{"formula": "orthorhombic palladium monosilicide", "lab value": "volume = 14.65 Å³/atom (diffraction)", "xc": "r²SCAN", "volume [Å³ per atom]": 15}
{"formula": "MgHg3S4", "sg": "Pm", "xc": "r²SCAN", "volume [Å³ per atom]": 25}
{"formula": "Y₂Si₃N₄O₃ melilite", "xc": "MACE-MPA-0 (machine-learned potential)", "volume [Å³ per atom]": 12}
{"formula": "SrHfRu₄Si₄", "sg": "C2/m, No. 12", "xc": "GGA-PBEsol", "volume [Å³ per atom]": 16}
{"formula": "Ta2AsP", "sg": "P-6m2", "case": "P-6m2 order with 25% unlike pairs", "xc": "PET-OMAD-S (machine-learned potential)", "volume [Å³ per atom]": 16}
{"formula": "calcium magnesium nitride", "sg": "P3̄m1, No. 164", "xc": "r²SCAN", "volume [Å³ per atom]": 13}
{"formula": "Hf₂TiVN₄", "sg": "P2/m, No. 10", "case": "-1.6% (001) biaxial strain", "xc": "MACE-MPA-0 (machine-learned potential)", "volume [Å³ per atom]": 10}
{"formula": "TaPbSe₂", "sg": "P6̄m2, No. 187", "case": "-3% uniaxial deformation along [112̄0]", "lab value": "unstrained TaPbSe2 (P-6m2): volume = 23.96 Å³/atom (diffraction)", "xc": "GGA-PBEsol", "volume [Å³ per atom]": 23}